{"formula": "ordered Mg0.25Hg0.25Zn0.5Te", "sg": "No. 115", "xc": "MACE-MPA-0 (machine-learned potential)", "lowest optical-branch frequency at the BZ center (negative for an imaginary mode) [1/cm]": 30.45}
{"formula": "LaTiO3", "sg": "P3m1", "case": "on the lattice of LaLuO3", "xc": "revPBE", "N(E) within ~0.2 eV of E_F [states/eV per atom]": 0.581, "near-E_F spin polarization [%]": 97.81, "max. atomic spin moment m_s [μ_B]": 0.784, "measured": "unstrained LaTiO3 (orthorhombically distorted perovskite, Pnma): ordered moment 0.46 μB (for Ti, neutron scattering)"}
{"formula": "Zr3N2O3", "sg": "No. 36", "xc": "WC", "formation enthalpy [eV per atom]": -2.86}
{"formula": "InYSb2N4", "sg": "No. 25", "xc": "PET-OMAD-S (machine-learned potential)", "formation enthalpy [eV per atom]": -0.09}